Simulation summary

| Compound | Symmetry | Functional | Mean atomic volume [A^3/atom] | experiment |
|---|---|---|---|---|
| rhombohedral GaLaO3 | - | MACE-MPA-0 (machine-learned potential) | 12 | volume = 11.91 Å³/atom (diffraction) |
| GeBi2Te4 | No. 166 | rev-vdW-DF2 | 32 | volume = 29.61 Å³/atom (diffraction) |
| SnPtS2Se2 | No. 12 | PBE+D3(BJ) | 23 | - |
| Ba2SrNb3O9 | No. 164 | DFT (PBEsol) | 13 | - |
| Pb3SiGe2Cl18 | No. 155 | PBE+D3(BJ) | 30 | - |
| A15 Mo3Al | - | PET-OMat-S (machine-learned potential) | 15 | - |
| MgZnGeO4 | No. 12 | MACE-MPA-0 (machine-learned potential) | 12 | - |
| InAlO3 | No. 167 | DFT (PBE) | 10 | - |